1. potassium praseodymium dysprosium telluride K3PrDy2Te6 [C2/m]: r2SCAN+rVV10 average volume per atom 35.6 Å³ per atom
2. intermetallic Pd6AuZn2 [Fmmm]: r2SCAN meta-GGA average volume per atom 14.8 Å³ per atom
3. Ba6Sb2AsTe [P21/c]: r2SCAN+rVV10 average volume per atom 45.0 Å³ per atom
4. ScHf7Zr2 [Cmmm]: r2SCAN meta-GGA average volume per atom 22.5 Å³ per atom
5. intermetallic Mg3ZnIn3 [Cmmm]: r2SCAN meta-GGA average volume per atom 22.2 Å³ per atom
6. thallium mercury oxide Tl8HgO4 [C2/m]: r2SCAN+rVV10 average volume per atom 26.3 Å³ per atom
7. potassium titanium tin chloride KTiSn2Cl8 [P2/m]: r2SCAN+U+rVV10 average volume per atom 28.4 Å³ per atom
8. Li4MnSiO6 [C2]: r2SCAN+U average volume per atom 7.9 Å³ per atom
9. intermetallic Sc2TiZn [P4/mmm]: r2SCAN meta-GGA average volume per atom 19.9 Å³ per atom
10. Fr2PoBr4Cl2 [I4/mmm]: r2SCAN+rVV10 average volume per atom 36.0 Å³ per atom
11. potassium thallium indium iodide KTl3In2I6 [C2/m]: r2SCAN+rVV10 average volume per atom 41.8 Å³ per atom
12. CuSbS2 [Pnma]: r2SCAN+rVV10 average volume per atom 22.2 Å³ per atom; vs lab value: volume = 20.70 Å³/atom (diffraction)